First-principles data

formula & symmetry & system & method & remark & result & expt. \\
\hline
orthorhombic ordered SrSe0.75Te0.25 & No. 47 & - & r2SCAN meta-GGA & - & density ρ 4.540 g/cc; mean nearest-neighbor separation 3.157 Å; lattice parameter a 4.511 Å; b-axis lattice constant 6.407 Å; cell length c 9.048 Å; average distance from Sr to its 6 nearest neighbors 3.198 Å & - \\
orthorhombic ordered Ga0.5Al0.5As (100) & No. 44 & film thickness 9.3 Å & mBEEF & doubtful: the gap is so narrow that the bands may be crossed or inverted & calculated band-gap energy 0.12 eV & - \\
Cs2ThI4Br2 & I4/mmm & - & DFT (PBEsol) & - & ΔH_f -1.74 eV per atom & - \\
orthorhombic Ba2PtSi & No. 38 & Rb_Ba (next to 6 Ba, 3 Pt and 4 Si), 1 of 16 replaced & DFT-LDA & - & electronic density of states near the Fermi level (within about 0.4 eV) 0.587 states/eV per atom & - \\
monoclinic Ca5As4P4 & No. 12 & - & r2SCAN-L & doubtful: it includes the strain energy of another functional's geometry & ΔH_f -0.99 eV per atom & - \\
inverse Heusler Mn2CoGe & F-43m & Zn substituting for Co, 1 in 8 & PBEsol+DMFT & - & maximum PM-phase persistent d-shell moment 2.806 Bohr magnetons; largest instantaneous d-shell moment m_inst 3.121 Bohr magnetons & - \\
MgPd2As & Pnma & (001) surface, 14.0 Å film & HSEsol & - & electronic density of states near the Fermi level (within about 0.2 eV) 0.328 states/eV per atom & - \\
LiN3 & R-3m & (11-20) surface, 4.9 Å film & HSE06 hybrid DFT & - & calculated direct band gap 5.120 eV & - \\
monoclinic WTi3O8 & No. 10 & neutral W_Ti (site 1 of 2), vs. pure elements, 24 atoms/cell & HSE06 hybrid DFT & doubtful: it includes the strain energy of another functional's geometry & E_f 3.75 eV & - \\
orthorhombic Ca4NBiSe & No. 63 & Sn_Bi, 1 of 4 replaced & HISS & - & calculated widest DOS gap near the Fermi level E_F 1.083 eV; calculated energy gap between occupied and unoccupied states 0.000 eV; net spin magnetic moment per cell 1 Bohr magnetons; largest single-site spin moment (m_max) 0.319 Bohr magnetons & - \\
hexagonal Zr3RhPd2Al3 & No. 189 & - & r2SCAN+rVV10 & - & calculated band-gap energy 0.00 eV & - \\
Ni2TlSe2 & I4/mmm & - & PET-OMAD-S (machine-learned potential) & - & atomic volume 19.0 A^3/atom & volume 20.04 Å³/atom (diffraction) \\
monoclinic RhCuSe4 (100) & No. 10 & film thickness 19.2 Å & TM & - & calculated band-gap energy 0.00 eV & - \\
orthorhombic ScRh6Ga5 & No. 65 & - & MS0 & - & calculated band-gap energy 0.00 eV & - \\
tetragonal BaAuZn2Ga & No. 107 & neutral Ga_i, periodic cell with 25 atoms & vdW-DF3-opt1 & - & electronic density of states near the Fermi level (within about 0.4 eV) 0.436 states/eV per atom & - \\
monoclinic TaNb3C5 & No. 8 & - & mBEEF & doubtful: it includes the strain energy of another functional's geometry & ΔH_f -0.08 eV per atom & - \\
tetragonal Cs2NbClI5 & No. 107 & neutral v_I (site 2 of 2), vs. pure elements, 36 atoms/cell & HSE06 hybrid DFT & doubtful: it includes the strain energy of another functional's geometry & E_f 1.43 eV & - \\
monoclinic HfPt3Pd4 & No. 12 & Ta_Hf, 1 of 4 replaced & r2SCAN meta-GGA & - & lattice parameter a 16.12 Å; b-axis lattice constant 4.012 Å; cell length c 3.949 Å; average bond length at the dopant site (12 nearest neighbors) 2.763 Å; volume change per atom -0.434 % & - \\
orthorhombic MgAg2GeS4 & No. 31 & neutral v_Mg, periodic cell with 32 atoms & r2SCAN+D3(BJ) & - & calculated widest DOS gap near the Fermi level E_F 1.686 eV; calculated energy gap between occupied and unoccupied states 0.000 eV & - \\
Ga2Al6As5Sb3 & Cm & neutral Ga vacancy (next to 2 As and 2 Sb), 32-atom cell, from the pure elements & HSE06 hybrid DFT & doubtful: it includes the strain energy of another functional's geometry & E_f 3.41 eV & - \\
trigonal Fe2CoNi3 (11-20) & No. 164 & film thickness 4.9 Å & HSEsol & doubtful: the cells may be in different spin or electronic states, so their differences needn't come from the stated change & work function 3.95 eV & - \\
monoclinic MgPd2Cu & No. 12 & - & DFT (PBEsol) & - & lattice parameter a 5.872 Å; b-axis lattice constant 5.875 Å; cell length c 7.131 Å & - \\
trigonal ordered Sn0.3125Ge0.625Si0.0625 & No. 156 & neutral v_Ge (site 8 of 10), vs. pure elements, 48 atoms/cell & HSE06 hybrid DFT & doubtful: it includes the strain energy of another functional's geometry & E_f 1.81 eV & - \\
2H-silicon carbide & - & S_C, 1 of 18 replaced & r2SCAN meta-GGA & - & lattice parameter a 3.105 Å; cell length c 5.094 Å; average bond length at the dopant site (4 nearest neighbors) 2.220 Å; volume change per atom 2.962 % & - \\
Ni5AlSe2 & - & sheet & r2SCAN meta-GGA & - & lattice parameter a 3.545 Å; thickness excluding van der Waals radii 6.495 Å & - \\
tetragonal TiVZn4 (110) & No. 123 & film thickness 3.8 Å & PBEsol+SOC & - & largest single-site spin moment (m_max) 0.764 Bohr magnetons; largest magnitude of the atomic orbital moment μ_L 0.010 Bohr magnetons & - \\
tetragonal NbPd4 (100) & No. 87 & film thickness 12.5 Å & r2SCAN+rVV10 & - & electronic density of states near the Fermi level (within about 0.2 eV) 0.601 states/eV per atom & - \\
stishovite (SiO2) & P42/mnm & Be substituting for Si, 1 in 16 & DFT (PBEsol) & - & calculated widest DOS gap near the Fermi level E_F 5.459 eV; calculated energy gap between occupied and unoccupied states 0.000 eV & undoped SiO2 (P42/mnm): optical gap 8.75 eV (single crystal, 290 K, optical absorption threshold) \\
trigonal TiSn2S2Se4 & No. 164 & Cl_Se (next to 3 Ti), 1 of 16 replaced & DFT-LDA & doubtful & net spin magnetic moment per cell 0.334 Bohr magnetons; largest single-site spin moment (m_max) 0.087 Bohr magnetons & - \\
GaAl2Sb3 & Cc & B substituting for Ga, 1 in 6 & DFT (PBEsol) & - & calculated widest DOS gap near the Fermi level E_F 0.753 eV; calculated energy gap between occupied and unoccupied states 0.753 eV & - \\
PdNiGe2 & P21/m & - & DFT (PBEsol) & without LO-TO splitting & highest phonon wavenumber at q = 0 (without LO–TO splitting) 266 cm^-1 & - \\
Au2Ag2SnBi & I4mm & (100) surface, 6.2 Å film & DFT (PBEsol) & - & surface energy γ 0.80 J m⁻² & - \\